DFT results

Q: What does PW91 give for a (100) film of PdSn (about 9 Å thick)?
A: The work function is 4.3 eV.

Q: What does GGA-PBEsol give for the (10-10) surface of ZrN (space group P63/mmc) (5.5 Å slab)?
A: The work function is 3.9 eV.
In experiments on ZrN (Fm-3m), the work function is 3.9 eV.

Q: What does WC give for the (0 1 0) surface of ZrWSi (space group Ima2) (12.5 Å slab)?
A: The work function is 3.5 eV.

Q: What does r2SCAN meta-GGA give for the (11-20) surface of Pd2AgSn2 (space group P3m1) (6.7 Å film)?
A: The work function is 4.5 eV.

Task: estimate the r2SCAN meta-GGA result for the (0 1 0) surface of CoAl6 (space group Immm) (3.8 Å slab).
Answer: work function 4.3 eV

Q: What does DFT-LDA give for the (1 0 0) surface of CoNiSi4 (space group C2/m) (12.3 Å slab)?
A: The work function is 5.0 eV.

Task: estimate the AM05 result for the (0 0 1) surface of α-Sr2VO4 (space group I4/mmm) (12.6 Å slab).
Answer: work function 1.2 eV

Task: estimate the r2SCAN+D3(BJ) result for a 2D sheet of TaS2 (space group R-3m) (4-layer stack).
Answer: work function 5.1 eV
When TaS2 (P63/mmc) is measured, the work function is 5.6 eV.